First-principles data

Q: What does DFT-HSE06 give for the (110) surface of SrLa2 (I4/mmm) (13.2 Å film)?
A: The theoretical E<sub>g</sub> is 0.00 eV.

Task: estimate the DFT-PBEsol result for SrScCuTe<sub>3</sub>(1 1 0) surface (Cmcm, orthorhombic) (8.0 Å slab).
Answer: theoretical E<sub>g</sub> 0.94 eV

Q: What does DFT-HSE06 give for Ba<sub>2</sub>ZnAl<sub>2</sub>(0 1 0) surface (Immm, orthorhombic) (10.3 Å slab)?
A: The theoretical E<sub>g</sub> is 0.00 eV.

Task: estimate the DFT-r2SCAN result for Pd<sub>3</sub>Se<sub>2</sub> (Cmcm, orthorhombic).
Answer: theoretical E<sub>g</sub> 0.00 eV

Task: estimate the DFT-PBEsol result for InAl<sub>3</sub>O<sub>6</sub> (Cm, monoclinic).
Answer: theoretical E<sub>g</sub> 3.24 eV

Task: estimate the SG4 result for the (001) surface of Au2Cu3 (Immm) (14.6 Å film).
Answer: theoretical E<sub>g</sub> 0.00 eV

Q: What does DFT-HSE06 give for TaNbAs<sub>2</sub> (Pc, monoclinic)?
A: The theoretical E<sub>g</sub> is 0.00 eV.

Q: What does DFT-HSE06 give for Ba<sub>2</sub>CaUO<sub>6</sub> (P2<sub>1</sub>/c, monoclinic)?
A: The theoretical E<sub>g</sub> is 4.20 eV.

Task: estimate the rVV10 result for a two-dimensional (2D) nanosheet of BiSb<sub>2</sub>GaTe<sub>6</sub> (P1, triclinic) (1 layer thick).
Answer: theoretical E<sub>g</sub> 0.58 eV

Task: estimate the DFT-PBEsol result for Cs<sub>2</sub>U<sub>2</sub>O<sub>6</sub>BrCl (Pm, monoclinic).
Answer: theoretical E<sub>g</sub> 1.82 eV

Task: estimate the rev-vdW-DF2 result for Bi<sub>3</sub>SbSe<sub>2</sub>Te<sub>4</sub> (Pm, monoclinic) (remark: doubtful: the gap is so narrow that the bands may be crossed or inverted).
Answer: theoretical E<sub>g</sub> 0.08 eV

Q: What does r2SCAN+D3(BJ) give for BaAl<sub>2</sub>Ti<sub>2</sub>O<sub>8</sub>(10-11) surface (P-3, trigonal) (4.1 Å slab)?
A: The theoretical E<sub>g</sub> is 4.72 eV.

Q: What does SOGGA give for Zr<sub>2</sub>Co<sub>2</sub>Al(1 0 0) surface (P4/mbm, tetragonal) (13.7 Å slab)?
A: The theoretical E<sub>g</sub> is 0.00 eV.

Q: What does HSE12s give for ilmenite-type sodium manganese trichloride(10-11) surface (21.6 Å slab)?
A: The theoretical E<sub>g</sub> is 5.24 eV.

Task: estimate the DFT-PBEsol result for RbKCaH4 (I4mm).
Answer: theoretical E<sub>g</sub> 3.18 eV

Q: What does sX-LDA give for a (010) surface slab of Sr<sub>2</sub>Zn<sub>3</sub>O<sub>5</sub> (approximately 8 Å thick, indexed in the unit cell of the ordered structure)?
A: The theoretical E<sub>g</sub> is 2.90 eV.

Task: estimate the MS2 result for Cs<sub>2</sub>TaCl<sub>6</sub> (P-3m1, trigonal).
Answer: theoretical E<sub>g</sub> 0.00 eV

Task: estimate the DFT-r2SCAN result for TiNbAl6 (P4/mmm).
Answer: theoretical E<sub>g</sub> 0.00 eV

Experimentally, NaOsO3 (Pnma) has a band gap of 0.1 eV (extrapolated to 0 K, by optical conductivity).
Q: What does DFT-HSE06 give for NaOsO<sub>3</sub> (Pnma, orthorhombic)?
A: The theoretical E<sub>g</sub> is 0.00 eV.

Task: estimate the SOGGA11 result for Sr<sub>6</sub>ZrO<sub>8</sub> (Fm-3m, cubic).
Answer: theoretical E<sub>g</sub> 4.29 eV

Q: What does r2SCAN+rVV10 give for TaHf2S4Se2 (Cm)?
A: The theoretical E<sub>g</sub> is 0.00 eV.

Task: estimate the DFT-PBEsol result for BaAgSi(11-20) surface (P6<sub>3</sub>/mmc, hexagonal) (8.7 Å slab).
Answer: theoretical E<sub>g</sub> 0.00 eV

Task: estimate the HISS result for molybdenum dioxide(1 1 1) surface (Fm-3m, cubic) (8.5 Å slab).
Answer: theoretical E<sub>g</sub> 3.51 eV

Q: What does DFT-HSE06 give for Sc<sub>4</sub>BBr<sub>3</sub>Cl<sub>2</sub>(0 1 0) surface (C2/m, monoclinic) (5.4 Å slab)?
A: The theoretical E<sub>g</sub> is 0.00 eV.